Computed values

trigonal Zn3SiO2F6 (#164) | CAM-B3LYP | calculated lowest direct bandgap 8.480 eV
trigonal Cs3H2F (#164) | PBE0 | calculated lowest direct bandgap 4.639 eV | median photon energy of the optical transitions 12.68 eV
HfTi2S6 (P-31m) | LAK | calculated lowest direct bandgap 1.176 eV
SiSn (P4122) | B1WC | calculated lowest direct bandgap 0.650 eV
pyrochlore lead pyrotantalate | hybrid DFT (HSE06) | calculated lowest direct bandgap 2.620 eV
orthorhombic Pb4CdS5 (#71), at the lattice parameters of Pb4CdSe5 | hybrid DFT (HSE06) | calculated lowest direct bandgap 1.473 eV
anatase titanium(IV) oxide | DFT (r2SCAN) | calculated lowest direct bandgap 2.876 eV [observed: smallest direct gap = 3.98 eV (anatase, experiment quoted from earlier work)]
tetragonal Rb5AuO2Se (#123) | DD-PBE0 | calculated lowest direct bandgap 3.611 eV